DFT results

In experiments on InTlSe2 (I4/mcm), the volume is 27.90 Å³/atom (diffraction). We ran PBE on tetragonal InTlSe₂ and found that its average volume per atom is 29.8 Å³ per atom. When tetragonal SnZrSr₂O₆ in I4/m is calculated with rigid-ion Morse (force field), the average volume per atom is 13.7 Å³ per atom. We ran PBE on trigonal AlNbHfC in P3̄m1 and found that its average volume per atom is 15.7 Å³ per atom. When monoclinic VMgSbO₆ in Cm is calculated with PBEsol, the average volume per atom is 11.7 Å³ per atom. When monoclinic SnGa₂Cd₃O₈ in Cm is calculated with LDA, the average volume per atom is 12.5 Å³ per atom. When trigonal NbHfN₂ in P3̄m1 is calculated with LDA, the average volume per atom is 10.7 Å³ per atom. We ran PBEsol on Mg6Sb3As in R-3m and found that its average volume per atom is 27.3 Å³ per atom. We ran r2SCAN on YScInN3 in Amm2 and found that its average volume per atom is 15.1 Å³ per atom. When tetragonal In₂BP₂As in I4̄m2 is calculated with PET-MAD-S 1.6 (machine-learned potential), the average volume per atom is 21.1 Å³ per atom. When monoclinic Ti₆ZrHfN₈ in P2/m is calculated with optB88-vdW, the average volume per atom is 10.2 Å³ per atom. When monoclinic CoIn₂Na₃O₆ in C2/m is calculated with PET-OMat-S (machine-learned potential), the average volume per atom is 11.9 Å³ per atom. When hexagonal Pt₄PdSr in P6̄m2 is calculated with MACE-MPA-0 (machine-learned potential), the average volume per atom is 19.1 Å³ per atom. When tetragonal Mo₅As₄ in I4/m is calculated with PET-OMat-S (machine-learned potential), the average volume per atom is 17.2 Å³ per atom. We ran PBEsol on orthorhombic MoWN₂ in Imm2 and found that its average volume per atom is 10.0 Å³ per atom. In experiments on SnNi3 (P63/mmc), the volume is 12.89 Å³/atom (diffraction). We ran PBEsol on hexagonal SnNi₃ and found that its average volume per atom is 12.4 Å³ per atom. We ran PBE on tetragonal PbSnS₂ in P4/mmm and found that its average volume per atom is 26.1 Å³ per atom. In the lab, VO2 (P42/mnm) shows a volume of 9.77 Å³/atom (diffraction). We ran r2SCAN on rutile VO₂ and found that its average volume per atom is 9.8 Å³ per atom. In the lab, CaSi (Cmcm) shows a volume of 24.22 Å³/atom (diffraction). When CrB-type CaSi is calculated with PET-OMat-S (machine-learned potential), the average volume per atom is 23.8 Å³ per atom. We ran PET-OMat-S (machine-learned potential) on hexagonal ZnNa₆Se₄ in P6₃mc and found that its average volume per atom is 25.1 Å³ per atom. We ran PBE on tetragonal Hf₄Si₄P₂ICl in I4mm (remark: doubtful: it relaxed to a cell whose proportions differ from the given one's by over 8%) and found that its average volume per atom is 19.2 Å³ per atom. When L12 AuPd₃ is calculated with r2SCAN, the average volume per atom is 15.6 Å³ per atom. When monoclinic Ag₂Na₂Sb₄Se₇S in Cm is calculated with PET-OMat-S (machine-learned potential), the average volume per atom is 25.1 Å³ per atom. We ran LDA on rhombohedral Ge₃Si in R3m and found that its average volume per atom is 21.8 Å³ per atom. We ran PBE+D3(BJ) on trigonal GaIn₂Te₄ in P3m1 and found that its average volume per atom is 33.0 Å³ per atom. When monoclinic NbTaScYO₈ in P2 is calculated with SevenNet-0 (machine-learned potential), the average volume per atom is 12.7 Å³ per atom. When FeAs4 in C2/c is calculated with PET-OMat-S (machine-learned potential), the average volume per atom is 18.5 Å³ per atom. When FeB-type TiSi is calculated with PBE, the average volume per atom is 14.9 Å³ per atom. Measurements on AlAgSe2 (I-42d) find a volume of 23.83 Å³/atom (diffraction). We ran PET-OMAD-S (machine-learned potential) on chalcopyrite AlAgSe₂ in I4̄2d and found that its average volume per atom is 24.1 Å³ per atom. When CuAl2 (I4/mcm) is measured, the volume is 14.96 Å³/atom (diffraction). We ran PBE on khatyrkite (CuAl₂) and found that its average volume per atom is 14.9 Å³ per atom. We ran PBEsol on tetragonal In₅PAs₄ in I4̄ and found that its average volume per atom is 27.6 Å³ per atom. We ran PBEsol on Si2GeC in P3m1 and found that its average volume per atom is 15.1 Å³ per atom. When Zr3GeO8 (I-42m) is measured, the volume is 10.91 Å³/atom (diffraction). When tetragonal Zr₃GeO₈ in I4̄2m is calculated with revPBE, the average volume per atom is 11.5 Å³ per atom.